First-principles data

When CrTaS2Se2 (space group P3m1) ((0001) biaxial strain, ε = +0.75%) is calculated with LDA, the volume is 17.9 Å³ per atom.
We ran PBEsol on CoPd (space group P-6m2) (+2.4% uniaxial deformation along [11-20], cell otherwise fixed) (remark: doubtful) and found that its energy relative to the unstrained cell is 6.941 meV/atom.
When ordered Sc0.75In0.25N (space group R-3m) ((0001) biaxial strain, ε = +0.8%) is calculated with PBE (remark: doubtful), the hole mass (harmonic mean over directions) is 0.405 m_e.
When CdMgV2O7 (space group C2) is calculated with AM05, the computed smallest direct gap is 2.830 eV.
We ran PBE on PtAl2 (space group I4/mmm) (-1% biaxial strain in the (001) plane) and found that its lattice constant a is 3.376 Å, its lattice constant c is 7.950 Å, its density is 9.127 g/cm³, its mean distance to the nearest neighbour is 2.611 Å, its shortest distance from Pt to its first shell of neighbours is 2.689 Å and its longest distance from Pt to its first shell of neighbours is 2.712 Å. Measurements on unstrained PtAl2 (Fm-3m) find a density of 7.963 g/cm³ (X-ray).
We ran optB88-vdW on ordered Ta0.25Nb0.75N (space group R-3m) (at p = 1.5 GPa) and found that its density of states within about 0.2 eV of the Fermi level is 0.456 states/eV per atom.
We ran PET-OMat-S (machine-learned potential) on La2O2Se (space group P-3m1) (-1% axial strain in the [0001] direction) and found that its energy relative to the unstrained cell is 0.686 meV/atom and its uniaxial stress, positive in tension is -1.098 GPa.
We ran PBEsol on Al2NP (space group P3m1) (remark: doubtful) and found that its elastic constant C44 is 48.90 GPa, its Poisson's ratio (Hill average) is 0.350, its Vickers hardness (empirical estimate) is 5.866 GPa, its longitudinal speed of sound in a polycrystal is 7.832 km/s, its transverse speed of sound in a polycrystal is 3.759 km/s and its elastic Debye temperature is 510.9 K.
We ran LDA on TaTiSi2 (space group Cmmm) ((010) biaxial strain, ε = +0.8%) (remark: without LO-TO splitting) and found that its top optical phonon is 372 cm⁻¹.
When AlTaO4 (space group Pnc2) is calculated with PBE, the computed smallest direct gap is 3.943 eV.
We ran MACE-MPA-0 (machine-learned potential) on CuBSi (space group P63/mmc) and found that its energy of formation is 0.37 eV per atom.
We ran PBEsol+D3(BJ) on ordered HgTe0.25Se0.75 (space group P-43m) (remark: without LO-TO splitting) and found that its top optical phonon is 174 cm⁻¹.
When TiPtSi (space group F-43m) ((001) biaxial strain, ε = -0.8%) is calculated with revPBE, the volume is 17.3 Å³ per atom.
When ReNBr (space group P-6m2) is calculated with HSE06, the computed band gap is 0.00 eV.
When MgTiO3 (space group Pm-3m) is calculated with PBEsol, the shear modulus (Hill average) is 91.32 GPa, the Young's modulus (Hill average) is 236.9 GPa, the elastic constant C11 is 365.4 GPa, the elastic constant C12 is 108.9 GPa and the elastic constant C44 is 72.57 GPa.
When RhCo2Ni (space group Pmm2) is calculated with vdW-DF-C09, the net moment is 1.16 μB per atom.
When IrPdGe (space group P4/nmm) is calculated with PBEsol, the lattice constant a is 3.837 Å, the lattice constant c is 6.276 Å, the density is 13.35 g/cm³ and the mean distance to the nearest neighbour is 2.418 Å.
We ran RPBE on Mg3FeSi2O8 (space group Pmc21) and found that its net moment is 0.29 μB per atom.
When Ba4VMo2O12 (space group C2/m) is calculated with PBE+U, the lattice constant a is 9.965 Å, the lattice constant b is 5.766 Å, the lattice constant c is 9.909 Å and the β of the conventional cell is 109.1 °.
When Cu11Ni (space group P-6m2) is calculated with PET-OMat-S (machine-learned potential), the lowest optical phonon at the zone centre (negative if imaginary) is 27.86 cm⁻¹.
We ran PBE on rock-salt PbTe (-1.2% axial strain in the [001] direction) and found that its energy relative to the unstrained cell is 1.883 meV/atom and its uniaxial stress, positive in tension is -1.417 GPa.
When antiperovskite Ti3AlC (at p = 6 GPa) is calculated with r2SCAN, the density of states within about 0.2 eV of the Fermi level is 0.518 states/eV per atom.
We ran PBE on BaZrIn6 (space group P4/mmm) and found that its energy of formation is -0.23 eV per atom.
When Pb2HfSnO6 (space group Fm-3m) is calculated with SevenNet-l3i5 (machine-learned potential), the volume is 14.2 Å³ per atom.
When LiMnOS (space group R3m) (at p = 8 GPa) is calculated with PBE, the net moment is 0.60 μB per atom.
When Mg2OS (space group P-6m2) (at p = 10 GPa) is calculated with PET-OMat-S (machine-learned potential), the volume is 12.7 Å³ per atom.
When Sc2CuGa8 (space group P4/mmm) is calculated with PBEsol (remark: doubtful: it includes the strain energy of another functional's geometry), the energy of formation is -0.42 eV per atom.
We ran PBEsol on Pb2TiZrO6 (space group P4/mmm) and found that its energy of formation is -2.41 eV per atom.
We ran LDA on PtGe (space group P-3m1) (on the lattice of SnGe) and found that its computed band gap is 0.00 eV. In experiments on unstrained PtGe (Pnma), the band gap is 0 eV (a metal, no gap).
We ran PBEsol on Pb2HfTiO6 (space group R3m) and found that its mean electron mass is 1.14 electron masses.
When dhcp Au is calculated with EAM (force field), the bulk modulus is 166 GPa. When Au (Fm-3m) is measured, the bulk modulus is 173.2 GPa (300 K).
When In3GaN2As2 (space group P-4m2) is calculated with r2SCAN, the density of states within about 0.4 eV of the Fermi level is 0.132 states/eV per atom.